DFT results

Calculations on orthorhombic H4CoO2Cl2 (space group Immm) with AM05 yield a magnetic moment per atom of 0.3 μB/atom. As measured, H4CoO2Cl2 (C2/m) has a saturation moment per atom of 0.3333 μB (in a saturating field, 4 K, magnetization).
Calculations on tetragonal CrFeCuIn (space group P4mm) (under 4 GPa pressure) with GGA-PBEsol (remark: not the ground state) yield a magnetic moment per atom of 1.2 μB/atom.
Calculations on hexagonal ZrFe6Ge6 (space group P6/mmm) (biaxial ε_∥ = +2.4%, (11-20) plane) with DFT-LDA yield a magnetic moment per atom of 0.9 μB/atom.
With r²SCAN, we obtain for orthorhombic CoGaO3 (space group Cmcm) a magnetic moment per atom of 0.0 μB/atom.
Calculations on rhombohedral RuCo3Si4 (space group R3) with DFT-LDA yield a magnetic moment per atom of 0.0 μB/atom.
With PBE+U, we obtain for trigonal Ag6Ti2CrF18 (space group P-3m1) a magnetic moment per atom of 0.1 μB/atom.
Calculations on a sheet of FeGa2S4 (+0.75% biaxial strain in its plane) with GGA-PBE yield a magnetic moment per atom of 0.5 μB/atom.
Calculations on spinel AlV2O4 (space group Fd-3m) (initial structure: Fd-3m) with r²SCAN yield a magnetic moment per atom of 0.7 μB/atom.